NiCu₂Sn₂ (P6̄m2) | PET-OMat-S (machine-learned potential) | frequency of the lowest Γ-point optical mode (negative values denote imaginary frequencies) 87.48 cm^-1
Ba2FeInO6 (Fm-3m) | HSEsol (remark: not the ground state) | frequency of the lowest Γ-point optical mode (negative values denote imaginary frequencies) 130.2 cm^-1
Li₂YLuSeS₃ (Pm) | PET-OMat-S+D3(BJ) (machine-learned potential) | frequency of the lowest Γ-point optical mode (negative values denote imaginary frequencies) 68.41 cm^-1
orthorhombic yttrium orthoaluminate, -0.8% biaxial strain in the (001) plane | r2SCAN | frequency of the lowest Γ-point optical mode (negative values denote imaginary frequencies) 131.4 cm^-1 | average high-frequency dielectric constant 3.852 | long-wavelength index of refraction (isotropic average) 1.963; vs observed: unstrained YAlO3 (Pnma): refractive index = 1.95 (single crystal, at 370 nm, Ce-activated); unstrained YAlO3 (orthorhombic distorted perovskite (Pbnm), Pnma): electronic permittivity = 3.677 (single crystal, along a, 300 K, spectroscopic ellipsometry)
TaNb₃Mo₄ (Pmmm), +1.6% uniaxial strain along [010] | PET-OMat-S (machine-learned potential) | frequency of the lowest Γ-point optical mode (negative values denote imaginary frequencies) 88.29 cm^-1
Cd₄SSeTe₂ (R3m) | Stillinger-Weber (force field) | frequency of the lowest Γ-point optical mode (negative values denote imaginary frequencies) 41.74 cm^-1
ScNi₄Pb (Cmmm) | BEEF-vdW | frequency of the lowest Γ-point optical mode (negative values denote imaginary frequencies) -51.29 cm^-1
Al₃BN₂Sb₂ (P3m1) | HISS | frequency of the lowest Γ-point optical mode (negative values denote imaginary frequencies) 36.02 cm^-1
Ba₂Y₂LiAg₃ (I4mm), -1.5% uniaxial strain along [001], other dimensions held | PBEsol | frequency of the lowest Γ-point optical mode (negative values denote imaginary frequencies) 45.97 cm^-1
InGaNAs (R3m), -2% biaxial strain in the (0001) plane | MACE-MPA-0 (machine-learned potential) | frequency of the lowest Γ-point optical mode (negative values denote imaginary frequencies) 34.78 cm^-1
LaAgSeTe (R3̄m) | SevenNet-l3i5 (machine-learned potential) | frequency of the lowest Γ-point optical mode (negative values denote imaginary frequencies) 22.20 cm^-1
Zr₂AgIn (P4/mmm) | HISS | frequency of the lowest Γ-point optical mode (negative values denote imaginary frequencies) 96.10 cm^-1